Q: What does DFT-PBEsol give for tetragonal FeCoAl in I4mm (remark: without LO-TO splitting)?
A: The top zone-centre optical mode is 348 1/cm.

Q: What does SevenNet-0 (machine-learned potential) give for SrIrPd in Imma (remark: without LO-TO splitting)?
A: The top zone-centre optical mode is 175 1/cm.

Q: What does DFT-HSE06 give for V4N in Pm-3m (remark: without LO-TO splitting)?
A: The top zone-centre optical mode is 731 1/cm.

Task: estimate the PET-OMat-S (machine-learned potential) result for monoclinic PbGe3SSe3 in Cm (remark: without LO-TO splitting).
Answer: top zone-centre optical mode 221 1/cm

Task: estimate the DFT (LDA) result for tetragonal FePt2Ga in P4/mmm (remark: without LO-TO splitting).
Answer: top zone-centre optical mode 221 1/cm

Task: estimate the MACE-MPA-0 (machine-learned potential) result for cubic barium calcium tungstate (remark: without LO-TO splitting).
Answer: top zone-centre optical mode 800 1/cm
As measured, it has a highest zone-centre phonon of 838 cm⁻¹ (powder, Raman).

Q: What does DFT-r2SCAN give for tetragonal silica (SiO2) in I4_1/amd (+1% strain along [100], no Poisson relaxation) (remark: without LO-TO splitting)?
A: The top zone-centre optical mode is 1252 1/cm.
When unstrained SiO2 (rutile (stishovite), P42/mnm) is measured, the highest zone-centre phonon is 967 cm⁻¹ (Raman scattering).

Q: What does DFT-r2SCAN give for tetragonal WRu2Zn in P4/mmm (remark: without LO-TO splitting)?
A: The top zone-centre optical mode is 220 1/cm.

Q: What does PET-OMat-S (machine-learned potential) give for tetragonal MgCoNi2B in P4/mmm (remark: without LO-TO splitting)?
A: The top zone-centre optical mode is 668 1/cm.

Task: estimate the PET-OMat-S (machine-learned potential) result for Cs2LiNF6 in Fm-3m (remark: without LO-TO splitting).
Answer: top zone-centre optical mode 430 1/cm

Task: estimate the DFT-PBEsol result for tetragonal Nb8Pb in I4/mmm (remark: without LO-TO splitting).
Answer: top zone-centre optical mode 229 1/cm

Task: estimate the DFT-HSE06 result for hexagonal BaRh3Sn2 in P6/mmm (remark: without LO-TO splitting).
Answer: top zone-centre optical mode 239 1/cm

Task: estimate the PET-OMAD-S (machine-learned potential) result for CsCuBr2 in P4/nmm (remark: without LO-TO splitting).
Answer: top zone-centre optical mode 189 1/cm

Task: estimate the PET-OMat-S (machine-learned potential) result for cubic Au2Pb in Fd-3m ((001) biaxial strain, ε = -1%) (remark: without LO-TO splitting).
Answer: top zone-centre optical mode 169 1/cm

Task: estimate the PET-MAD-S 1.6 (machine-learned potential) result for BaSrAgP in F-43m (remark: without LO-TO splitting).
Answer: top zone-centre optical mode 143 1/cm

Q: What does PET-OMat-S (machine-learned potential) give for LaTi2FeO6 in R3 (remark: without LO-TO splitting)?
A: The top zone-centre optical mode is 609 1/cm.

Q: What does DFT-PBEsol give for orthorhombic La4Au3Li in Pmm2 (remark: without LO-TO splitting)?
A: The top zone-centre optical mode is 345 1/cm.

Task: estimate the MACE-MPA-0 (machine-learned potential) result for orthorhombic AgPSe in Pnma (remark: without LO-TO splitting).
Answer: top zone-centre optical mode 402 1/cm

Task: estimate the DFT-PBEsol result for tetragonal CoNiAl2 in P4/mmm (remark: without LO-TO splitting).
Answer: top zone-centre optical mode 387 1/cm

Q: What does DFT-PBEsol give for PdAu5Zn4 in Cmmm (remark: without LO-TO splitting)?
A: The top zone-centre optical mode is 187 1/cm.

Task: estimate the DFT-HSE06 result for orthorhombic WMoCo in Imm2 (remark: without LO-TO splitting).
Answer: top zone-centre optical mode 238 1/cm

Task: estimate the SevenNet-l3i5 (machine-learned potential) result for tetragonal ZnBe4S2Se3 in I-4m2 (remark: without LO-TO splitting).
Answer: top zone-centre optical mode 597 1/cm

Task: estimate the DFT-PBEsol result for trigonal LiCaLuF6 in P3 (remark: without LO-TO splitting).
Answer: top zone-centre optical mode 444 1/cm

Q: What does DFT-PBEsol give for AgAu3In in C2/c (remark: without LO-TO splitting)?
A: The top zone-centre optical mode is 161 1/cm.

Q: What does DFT-r2SCAN give for ZnInPS in R3m (remark: without LO-TO splitting)?
A: The top zone-centre optical mode is 348 1/cm.

Task: estimate the MACE-MPA-0 (machine-learned potential) result for TaNb3Mo3Al in R3 (remark: without LO-TO splitting).
Answer: top zone-centre optical mode 264 1/cm

Q: What does SevenNet-0 (machine-learned potential) give for tetragonal Al3MoRu2 in P4/mmm (remark: without LO-TO splitting)?
A: The top zone-centre optical mode is 334 1/cm.

Q: What does EAM (force field) give for Zr10PdPt in C2/m (remark: without LO-TO splitting)?
A: The top zone-centre optical mode is 210 1/cm.

Q: What does MACE-MPA-0 (machine-learned potential) give for monoclinic HfNb2CrC4 in C2/m (remark: without LO-TO splitting)?
A: The top zone-centre optical mode is 676 1/cm.

Task: estimate the DFT-PBEsol result for tetragonal Gd2NBi in P4/nmm (remark: without LO-TO splitting).
Answer: top zone-centre optical mode 496 1/cm

Q: What does DFT-PBEsol give for tetragonal Eu3Mg4Y in P4/mmm (remark: without LO-TO splitting)?
A: The top zone-centre optical mode is 209 1/cm.

Q: What does PET-OMat-S (machine-learned potential) give for orthorhombic In2Al3As4Sb in Imm2 (remark: without LO-TO splitting)?
A: The top zone-centre optical mode is 348 1/cm.